With DFT-r2SCAN, we obtain for Ni-site Li (6-fold site) in Mo3Ni2O8 (P6_3mc, hexagonal) (1/4 substitution) (remark: doubtful: the cells may differ in a second way, such as a distortion that only some of them made, so their differences needn't come from the stated change) a calculated largest gap near E_F of 0.223 eV and a calculated energy of the lowest unoccupied state relative to the highest occupied state of 0.058 eV. Experimentally, undoped Mo3Ni2O8 (polar hexagonal A2Mo3O8 (kamiokite type), P63mc) has a band gap of 1.7 eV (single crystal, optical transmittance).
With DFT-r2SCAN, we obtain for InAlGa2Ru8Sc4 (I4/mmm, tetragonal) a ΔE_f of -0.46 eV/atom.
With DFT (LDA), we obtain for InBi3Se6(010) surface (P2_1/m, monoclinic) (4.1-Å-thick slab) an ionisation energy of 5.65 eV.
Calculations on InPd2Mg3(110) surface (P4/mmm, tetragonal) (4.4-Å-thick slab) with r²SCAN+SOC yield a specific surface energy of 1.03 J/m^2.
With r²SCAN+rVV10, we obtain for Zr substituting for Ti in TiAlN (I-4m2) (1 in 10) (remark: doubtful: it includes the strain energy of another functional's geometry) a substitution energy of 0.16 eV.
With DFT-PBEsol, we obtain for La-site Y (11-fold site) in Cu2Ni5La5 (C2/m, monoclinic) (1/15 substitution) a DOS within ~0.4 eV of E_F of 0.689 states/eV per atom.
With DFT-HSE06, we obtain for neutral interstitial O in Ti2HfC (Cmmm, orthorhombic) (supercell of 36 atoms) a DOS within ~0.4 eV of E_F of 0.497 states/eV per atom.
Calculations on Ni6AuZn5 (P2/m) with HISS yield a DOS within ~0.4 eV of E_F of 0.221 states/eV per atom.
Calculations on Zn8Mg3Ca (Cm, monoclinic) with DFT-r2SCAN yield a lattice parameter a of 9.052 Å, a unit-cell parameter b of 5.226 Å and a lattice parameter c of 9.117 Å.
With PET-OMat-S (machine-learned potential), we obtain for Cu-site Pt in BiCu4Mg (F-43m, cubic) (1/16 substitution) a substitution energy of -0.89 eV.
Calculations on the (001) surface of MoNi2 (I4/mmm) (10.7 Å film) with DFT (LDA) (remark: doubtful: it includes the strain energy of another functional's geometry) yield a specific surface energy of 2.65 J/m^2.
Calculations on a neutral S vacancy (site 6 of 7) in Mo3ReS7Te (Pm) (24-atom cell, from the pure elements) with DFT-HSE06 (remark: doubtful: it includes the strain energy of another functional's geometry) yield a formation enthalpy of 3.07 eV.